## NaLiTiF6 in P312
HSE results
calculated band gap: 7.26 eV

## ZnGeWO6 in P312
HSE results
calculated band gap: 3.66 eV

## Ba2Ir2Al in C2/c
GGA-PBE results
calculated band gap: 0.00 eV

## LaYAl2O6 in P21/m
r²SCAN results
calculated band gap: 5.05 eV

## CuAlTe2 in P-4m2
r2SCAN+rVV10 results
calculated band gap: 1.15 eV
observed: CuAlTe2 (I-42d): band gap 2.06 eV (approximate)

## TlHCO2 in Pnna
HSE results
calculated band gap: 4.41 eV

## Sr2(CN2)Cl2 in C2/m
GW (G₀W₀@r2SCAN) results
calculated band gap: 6.57 eV

## tetragonal CaSi2
r²SCAN results
calculated band gap: 0.00 eV
observed: band gap 0 eV (a metal, no gap)

## Y2HfS5 in Pnma
HSE results
calculated band gap: 2.05 eV

## Sc2SiI2 in R-3m
HSE results
calculated band gap: 0.27 eV

## Cs2NaLaBr6 in I4/m
HSE results
calculated band gap: 5.64 eV

## TiTaS4 in C2/m
r2SCAN+rVV10 results
calculated band gap: 0.00 eV